Computed values

DFT (PBE) run on MoW (Cmmm), +4.5% (010) biaxial strain finished: theoretical band gap = 0.0 eV
HSE06@PBE run on MgZn3S4 (Pm), +2.4% uniaxial strain along [010], other dimensions held finished: theoretical band gap = 3.4 eV; vs experiment: Zn0.75Mg0.25S (alloy, P63mc): band gap 3.95 eV (film, 300 K, optical transmission)
DFT (PBEsol) run on GeSi3O8 (Pmmm) finished: theoretical band gap = 3.9 eV
DFT (r2SCAN) run on Ga7N4As3 (R3m) (remark: doubtful: it includes the strain energy of another functional's geometry) finished: formation energy = -0.2 eV per atom
DFT (PBE) run on TiZrBa2O6 (P4mm), +3% (110) biaxial strain finished: volume = 15 Å³ per atom
PW91 run on FeS (F-43m) (remark: doubtful: it includes the strain energy of another functional's geometry) finished: energy relative to the P63/mmc structure = -55.98 meV/atom
DFT (r2SCAN) run on Ni2FeSi (Fm-3m), on the lattice of Ru2FeSi finished: theoretical band gap = 0.0 eV
HSE06@PBE run on high-temperature clinoenstatite (magnesium metasilicate), lattice parameters set to MgGeO3 values finished: theoretical band gap = 5.7 eV; vs experiment: unstrained MgSiO3 (enstatite, Pbca): band gap 8.8 eV (300 K, normal-incidence specular reflectance)
PET-OMat-S (machine-learned potential) run on InSbTe3, two-dimensional structure, +1.5% equibiaxial in-plane strain finished: energy relative to the unstrained cell = 3.244 meV/atom, mean in-plane stress, positive in tension = 1.042 N/m
HSE06@PBE run on As2Se3 (arsenic(III) selenide), two-dimensional structure, uniaxial ε = +1.6% along the shortest lattice translation finished: theoretical smallest direct gap = 2.503 eV
DFT (PBE) run on NiSi (nickel monosilicide) (F-43m) finished: volume = 17 Å³ per atom; vs experiment: NiSi (Pnma): volume 12.15 Å³/atom (diffraction)
DFT (PBEsol) run on Al5Co (R-3c), lattice parameters set to MoAl5 values finished: mean distance to the nearest neighbour = 2.714 Å, mean distance from the Co site to its 12 nearest neighbours = 2.769 Å
DFT (PBE) run on MgNiF4 (Cmmm) finished: electron effective mass = 2.12 electron masses
DFT (PBE) run on Nb2AsP (Cm), -4.5% uniaxial strain along [100] finished: density of states within about 0.4 eV of the Fermi level = 0.267 states/eV per atom
PET-MAD-S 1.6 (machine-learned potential) run on InAuPdSn (P3m1) finished: formation energy = -0.4 eV per atom
DFT (PBEsol) run on rutile titanium(IV) oxide, -1% (001) biaxial strain (remark: doubtful) finished: static dielectric constant = 290; vs experiment: unstrained TiO2 (rutile, P42/mnm): static permittivity 100 (ceramic)